Calculated properties

With r2SCAN, we obtain for SnAgSc [P-62m] a V/N of 21.3 Å³/atom. Experiment gives SnAgSc (P-62m) a volume of 20.94 Å³/atom (293 K, diffraction).
Calculations on rock-salt TaC [Fm-3m] with rev-vdW-DF2 yield a V/N of 11.1 Å³/atom. In the lab, it shows a volume of 11.04 Å³/atom (diffraction).
With SevenNet-0 (machine-learned potential), we obtain for BiCaSr [I4/mmm] a V/N of 37.1 Å³/atom.
With PBE, we obtain for cubic GaN (+1.5% uniaxial strain along [001]) a V/N of 11.8 Å³/atom. When unstrained GaN (P63mc) is measured, the volume is 11.52 Å³/atom (diffraction).
Calculations on ordered Zr0.25Hf0.75Si2 [Cm] with PBEsol yield a V/N of 16.0 Å³/atom.
Calculations on ZnRu2La [P6_3/mmc] with MACE-MPA-0 (machine-learned potential) yield a V/N of 18.5 Å³/atom.
Calculations on ScNbGe4 [F222] with PET-OMAD-S (machine-learned potential) yield a V/N of 16.6 Å³/atom.
Calculations on HfVN2 [P4/mmm] with PBE (remark: not the ground state) yield a V/N of 10.6 Å³/atom.